titanium cobalt nickel silicide TiCo2NiSi5 (P3m1, #156) | PET-OMat-S (machine-learned potential) | energy of formation -0.49 eV/atom
cesium scandium iodide Cs2ScI5 (P4/mmm, #123), uniaxial [001] strain of -0.75% | MS-PBEl | mean electron mass 2.98 m_e
Al2PAs (R-3m, #166) | SCAN+rVV10 | energy of formation -0.34 eV/atom
In4Al3NAs6 (R3m, #160), +1.5% equibiaxial strain in (0001) | PBEsol+D3(BJ) | computed band gap 0.00 eV
double perovskite LiLa2TaO6, P = 12 GPa | PBEsol | mean electron mass 1.68 m_e
FeCN2 (P63/mmc, #194) | r2SCAN+rVV10 (remark: not the ground state) | density of states within about 0.2 eV of the Fermi level 0.370 states/eV per atom | spin polarisation near the Fermi level -100 % | largest spin moment on one atom 3.619 μB
lutetium indium chromium oxide LuInCr2O8 (P-3m1, #164) | r²SCAN | hole mass (harmonic mean over directions) 1.413 m_e | shear modulus (Hill average) 16.95 GPa | Young's modulus (Hill average) 42.39 GPa | elastic constant C11 83.87 GPa | elastic constant C12 37.35 GPa
C5H7N3O3 (P21/c) | rVV10 | volume 9.1 Å³/atom; vs measured: volume = 9.51 Å³/atom (120 K, diffraction)
cobalt boride Co2B (P63/mmc, #194) | HSE06 | density of states within about 0.2 eV of the Fermi level 0.172 states/eV per atom | spin polarisation near the Fermi level 10.72 % | largest spin moment on one atom 1.646 μB; vs measured: Co2B (tetragonal CuAl2-type, I4/mcm): ordered moment = 0.8 μB (for Co)
intermetallic FeCo5Ga2 (I4/mmm, #139), uniaxial [100] strain of +2% | PBEsol | density of states within about 0.2 eV of the Fermi level 0.965 states/eV per atom | spin polarisation near the Fermi level -57.69 % | largest spin moment on one atom 2.703 μB | energy relative to the unstrained cell 2.706 meV/atom | uniaxial stress, positive in tension 4.035 GPa
SrLaPSe (R3m, #160) | PBEsol | volume 28.4 Å³/atom
SmPt2Zn2 (P4/mmm), +0.8% biaxial strain in the (110) plane | PBEsol | lattice constant a 4.071 Å | lattice constant c 5.665 Å | density 11.87 g/cm³ | mean distance to the nearest neighbour 2.662 Å | shortest distance from Pt to its first shell of neighbours 2.543 Å | longest distance from Pt to its first shell of neighbours 2.618 Å
tin telluride SnTe2 (P63mc, #186), uniaxial [0001] strain of -3% | rMS-RPBEl (remark: doubtful) | density of states within about 0.2 eV of the Fermi level 0.429 states/eV per atom
Pb4SSeTe2 (I4/mmm, #139) | HSE06 | density 7.889 g/cm³ | mean distance to the nearest neighbour 3.047 Å | lattice constant a 6.334 Å | lattice constant c 25.08 Å
hafnium germanide Hf5Ge3 (P63/mcm, #193), under biaxial strain of -1.5% in the (0001) plane, other dimensions fixed | r²SCAN | density of states within about 0.4 eV of the Fermi level 0.456 states/eV per atom | energy relative to the unstrained cell 11.12 meV/atom | mean in-plane stress, positive in tension -6.317 GPa
beta-HgS (F-43m, #216) | HSE06+D3(BJ) | energy of formation -0.29 eV/atom; vs measured: formation enthalpy = -53.6 kJ/mol (metacinnabar, 298.15 K)
Be2BO3H (R-3c, #167) | mTASK | computed band gap 9.80 eV
iron cobalt antimonide Fe4CoSb4 (I4/m, #87) | LDA | net moment 1.10 μB/atom
Ca4AgAuO6 (Cmcm), at 20 GPa | PBEsol (remark: doubtful) | hole mass (harmonic mean over directions) 0.684 m_e
Cs3SO4Br (P-43m, #215) | r²SCAN | computed band gap 4.03 eV
V (Im-3m, #229), +2% equibiaxial strain in (111) | LDA | volume 12.5 Å³/atom; vs measured: unstrained V (Im-3m): volume = 13.72 Å³/atom (diffraction)
Al5InN2As4 (P3m1, #156) | PBEsol | energy of formation -0.27 eV/atom
MnPd5Bi (P4/mmm), spins up-up-down | GAM | net moment 0.22 μB/atom
RhCo2Ni8 (C2/m), -2.4% biaxial strain in the (010) plane, other dimensions held | r²SCAN | density of states within about 0.4 eV of the Fermi level 0.987 states/eV per atom | spin polarisation near the Fermi level -69.09 % | largest spin moment on one atom 1.902 μB